Computed values

- B2 nickel monoaluminide, at 7.5 GPa: DFT (PBEsol) density of states within about 0.2 eV of the Fermi level 0.398 states/eV per atom, mean Fermi velocity 7.511 10⁵ m/s, shear modulus (Hill average) 88.63 GPa, Young's modulus (Hill average) 232.5 GPa, elastic constant C11 261.0 GPa, elastic constant C12 178.3 GPa [experimental value: NiAl (B2, Pm-3m) at ambient pressure: shear modulus = 71.5 GPa (298 K), C11 = 211.5 GPa, C12 = 143.2 GPa; NiAl (Pm-3m) at ambient pressure: Young's modulus = 188 GPa]